formula  symmetry  case  functional  remark  result  experimental value
La4O  Pm-3m, no. 221  under biaxial strain of -0.8% in the (110) plane  PET-OMat-S (machine-learned potential)  -  volume 27.8 Å³ per atom  -
Sc5InAlN7  R3m, no. 160  -  DFT (PBEsol)  -  mean electron effective mass 0.37 electron masses  -
Ti2Sn3S7Se3  P3m1, no. 156  uniaxial [11-20] strain of +0.75%  revPBE0  doubtful: the cells may differ in a second way, such as a distortion that only some of them made, so their differences needn't come from the stated change  theoretical smallest direct gap 1.665 eV  -
Ba4Hf3O10  I4/mmm  at 4 GPa  r²SCAN+D3(BJ)  without LO-TO splitting  highest zone-center phonon frequency 745 cm⁻¹  -
Mg2PdIn  P4/mmm, no. 123  -  DFT-LDA  -  density of states within about 0.2 eV of the Fermi level 0.326 states/eV per atom; mean Fermi velocity 9.991 10⁵ m/s  -
MgCu2-type LaCo2  -  -  r2SCAN meta-GGA  -  density of states within about 0.2 eV of the Fermi level 1.034 states/eV per atom; spin polarisation near the Fermi level -43.77 %; largest spin moment on one atom 1.189 μB  -
AuCu  C2/m, no. 12  -  DFT (PBEsol)  -  volume 14.2 Å³ per atom  AuCu (P4/mmm): volume = 14.39 Å³/atom (diffraction)
Au4Pd3  I4/mmm  -  EAM (force field)  -  shear modulus (Hill average) 35.71 GPa; Young's modulus (Hill average) 100.4 GPa; elastic constant C11 234.0 GPa; elastic constant C12 130.6 GPa; elastic constant C13 164.9 GPa; elastic constant C33 203.6 GPa  -